Computed values

crystal; symmetry; system; theory; remark; result; expt.
NiMn; R-3m, #166; -; DFT (PBE); -; volume per atom 10.8 Å³ per atom; NiMn (P4/mmm): volume = 11.89 Å³/atom (diffraction)
TaWC2; C2/m, #12; -2.25% biaxial strain in the (001) plane; MACE-MPA-0 (machine-learned potential); -; "energy relative to the unstrained structure 22.28 meV/atom; average in-plane stress (σxx + σyy)/2 (tensile > 0) -14.96 GPa"; -
GdHgCd; P63/mmc; -; DFT (PBE); -; "theoretical density 10.38 g/cm³; mean nearest-neighbor separation 3.038 Å; cell parameter a 4.978 Å; unit-cell parameter c 7.012 Å; average Cd-site bond length (3 nearest neighbors) 2.874 Å"; -
SrZnNF; P4/nmm, #129; -; PBE+D4; doubtful; hole effective mass (harmonic mean over directions) 0.738 m0; -
RuAg; Cmmm, #65; -; DFT (PBE); -; total magnetic moment per atom 0.35 μB per atom; -
CrFe3O6; R3, #146; -; DFT (r2SCAN); -; maximum atom-resolved spin moment 4.040 μB; -
Zn4NSbBr2; I-4m2, #119; -; PBE+D3; -; density of electronic states g(E) within roughly 0.2 eV on either side of the Fermi level 0.279 states/eV per atom; -
V7PbO12; C2/m; -; PBE+U; -; total magnetic moment per atom 0.15 μB per atom; -
1T-TaSe2; -; -; DFT-LDA; -; minimum optical phonon frequency ω_min at the Γ point (imaginary modes negative) 154.8 cm-1; -
CoBrCl; -; sheet; DFT (r2SCAN); -; electron affinity (EA) 5.29 eV; -
Al3NAs2; Imm2; -; DFT (PBEsol); -; enthalpy of formation -0.59 eV per atom; -
Hf3CoNiSi3; Amm2; -; SevenNet-0 (machine-learned potential); -; minimum optical phonon frequency ω_min at the Γ point (imaginary modes negative) 51.02 cm-1; -